{"formula": "ReCoSi", "sg": "P-62m", "xc": "DFT (r2SCAN)", "density of states within about 0.4 eV of the Fermi energy [states/eV per atom]": 0.735}
{"formula": "NbWIrO9", "sg": "P3", "case": "neutral W self-interstitial, 36-atom simulation cell", "xc": "GAM", "density of states within about 0.4 eV of the Fermi energy [states/eV per atom]": 0.399}
{"formula": "full-Heusler MnCo2Sn", "case": "Sn-site Ta, substitution level 1/8", "xc": "AM05", "density of states within about 0.4 eV of the Fermi energy [states/eV per atom]": 0.472, "spin polarization around the Fermi energy [%]": 35.49, "net spin magnetic moment per cell [μB]": 40.98, "highest spin moment of any atom [μB]": 3.325}
{"formula": "Ir3Si", "sg": "I4/mcm", "xc": "DFT (r2SCAN)", "density of states within about 0.4 eV of the Fermi energy [states/eV per atom]": 0.540}
{"formula": "SrAgVTe3", "sg": "P21/m", "case": "neutral V-on-Te antisite (next to 1 Ag and 2 V), 24-atom cell", "xc": "DFT (PBEsol)", "density of states within about 0.4 eV of the Fermi energy [states/eV per atom]": 0.496, "spin polarization around the Fermi energy [%]": 95.27, "net spin magnetic moment per cell [μB]": 13, "highest spin moment of any atom [μB]": 2.765}
{"formula": "Sc4AgCu2Zn", "sg": "R-3m", "case": "Cu-site Cd, substitution level 1/8", "xc": "r2SCAN+SOC", "density of states within about 0.4 eV of the Fermi energy [states/eV per atom]": 0.749}
{"formula": "PtSe2", "sg": "R-3m", "case": "Pt-site Bi, substitution level 1/8", "xc": "rVV10", "density of states within about 0.4 eV of the Fermi energy [states/eV per atom]": 0.263}
{"formula": "Y5CN4", "sg": "R-3m", "xc": "SG4", "density of states within about 0.4 eV of the Fermi energy [states/eV per atom]": 0.258}
{"formula": "LuAuIn", "sg": "P31m", "case": "Au-site Cd (next to 3 In and 6 Lu), substitution level 1/9", "xc": "optB88-vdW", "density of states within about 0.4 eV of the Fermi energy [states/eV per atom]": 0.328}
{"formula": "La5P4S", "sg": "C2/m", "xc": "DFT (r2SCAN)", "density of states within about 0.4 eV of the Fermi energy [states/eV per atom]": 0.231}
{"formula": "Hf5Zr2N7", "sg": "I4/mmm", "xc": "DFT (PBEsol)", "density of states within about 0.4 eV of the Fermi energy [states/eV per atom]": 0.301, "Voigt–Reuss–Hill shear modulus [GPa]": 172.4, "E_VRH [GPa]": 429.2, "single-crystal elastic constant C11 [GPa]": 496.2, "single-crystal elastic constant C12 [GPa]": 237.3, "single-crystal elastic constant C13 [GPa]": 105.7}
{"formula": "NbW4MoC6", "sg": "P-6m2", "case": "neutral Mo-on-W antisite (site 2 of 2), 48-atom simulation cell", "xc": "SG4", "density of states within about 0.4 eV of the Fermi energy [states/eV per atom]": 0.286}
{"formula": "TiCo2Ni3Al4", "sg": "P4mm", "xc": "DFT (r2SCAN)", "density of states within about 0.4 eV of the Fermi energy [states/eV per atom]": 0.635}
{"formula": "Sc4GeSe3", "sg": "I4/mmm", "xc": "vdW-DF-C09", "density of states within about 0.4 eV of the Fermi energy [states/eV per atom]": 0.434}
{"formula": "ordered In1.5Al1.5N2As", "sg": "Cm", "case": "neutral In vacancy (site 1 of 3), 36-atom simulation cell", "xc": "DFT (LDA)", "density of states within about 0.4 eV of the Fermi energy [states/eV per atom]": 0.160}
{"formula": "V4Cr3Ga", "sg": "P4/mmm", "xc": "DFT (PBEsol)", "density of states within about 0.4 eV of the Fermi energy [states/eV per atom]": 0.883}
{"formula": "TiCu3S4", "sg": "I-42m", "xc": "DFT (LDA)", "density of states within about 0.4 eV of the Fermi energy [states/eV per atom]": 0.698}
{"formula": "Ir2PtAl3", "sg": "P4/mmm", "xc": "DFT (PBEsol)", "density of states within about 0.4 eV of the Fermi energy [states/eV per atom]": 0.216, "Voigt–Reuss–Hill shear modulus [GPa]": 99.64, "E_VRH [GPa]": 260.9, "single-crystal elastic constant C11 [GPa]": 415.1, "single-crystal elastic constant C12 [GPa]": 107.0, "single-crystal elastic constant C13 [GPa]": 186.8}
{"formula": "Y2Pt3NiGe4", "sg": "C222", "case": "Ge-site Ga (site 2 of 3), substitution level 1/12", "xc": "DFT (PBEsol)", "density of states within about 0.4 eV of the Fermi energy [states/eV per atom]": 0.546}
{"formula": "Y3Au7Ga4", "sg": "P-1", "case": "neutral Au vacancy (next to 6 Au, 2 Ga and 4 Y), 28-atom simulation cell", "xc": "HISS", "remark": "doubtful: a label or description may not fit the structure that was computed", "density of states within about 0.4 eV of the Fermi energy [states/eV per atom]": 0.359}
{"formula": "TaO2", "sg": "P2_1/c", "xc": "SG4", "density of states within about 0.4 eV of the Fermi energy [states/eV per atom]": 0.174}
{"formula": "Ti", "sg": "Fm-3m", "case": "Ta substituting for Ti, 1 in 27", "xc": "MS2", "density of states within about 0.4 eV of the Fermi energy [states/eV per atom]": 1.571}
{"formula": "CuIn", "sg": "P6_3/mmc", "xc": "r2SCAN+SOC", "remark": "doubtful", "density of states within about 0.4 eV of the Fermi energy [states/eV per atom]": 0.378}
{"formula": "Ni7Au2", "sg": "P-31m", "case": "neutral Au vacancy, 27-atom simulation cell", "xc": "DFT (PBEsol)", "density of states within about 0.4 eV of the Fermi energy [states/eV per atom]": 1.532, "spin polarization around the Fermi energy [%]": -64.92, "net spin magnetic moment per cell [μB]": 12.74, "highest spin moment of any atom [μB]": 0.716}
{"formula": "Nb3Ru4In", "sg": "R-3m", "case": "Ru-site Pt (next to 1 In, 7 Nb and 6 Ru), substitution level 1/16", "xc": "HSE12s", "density of states within about 0.4 eV of the Fermi energy [states/eV per atom]": 0.424}
{"formula": "CoPt3", "sg": "Pmmm", "measured": "CoPt3 (Pm-3m): ordered moment 1.64 μB (for Co, polarized neutron diffraction)", "xc": "DFT (r2SCAN)", "density of states within about 0.4 eV of the Fermi energy [states/eV per atom]": 1.005, "spin polarization around the Fermi energy [%]": -25.51, "highest spin moment of any atom [μB]": 2.252}
{"formula": "Nb3VB4", "sg": "Cm", "xc": "DFT (r2SCAN)", "density of states within about 0.4 eV of the Fermi energy [states/eV per atom]": 0.267, "alloy formation enthalpy from the Cmcm parent compounds NbB and VB [meV/atom]": 45.09}
{"formula": "Ni2AuSe3", "sg": "P-3m1", "case": "In substituting for Au, 1 in 6", "xc": "hybrid DFT (HSE06)", "density of states within about 0.4 eV of the Fermi energy [states/eV per atom]": 0.160}
{"formula": "Mg5Sc6Al", "sg": "Cmmm", "case": "Mg-site Zn (next to 6 Mg and 8 Sc), substitution level 1/15", "xc": "DFT (PBEsol)", "density of states within about 0.4 eV of the Fermi energy [states/eV per atom]": 0.965}
{"formula": "Nb3W4", "sg": "R3", "case": "neutral W-on-Nb antisite, 35-atom cell", "xc": "hybrid DFT (HSE06)", "density of states within about 0.4 eV of the Fermi energy [states/eV per atom]": 0.478}
{"formula": "Pd6InSb", "sg": "P4/mmm", "case": "neutral In-on-Sb antisite, 32-atom simulation cell", "xc": "DFT (PBEsol)", "density of states within about 0.4 eV of the Fermi energy [states/eV per atom]": 0.585}
{"formula": "SrInB2O6", "sg": "R-3", "case": "neutral Sr vacancy, 40-atom simulation cell", "xc": "hybrid DFT (HSE06)", "remark": "doubtful: the average over energy may be far from the value at the Fermi level itself, and can even change the other way", "density of states within about 0.4 eV of the Fermi energy [states/eV per atom]": 0.386}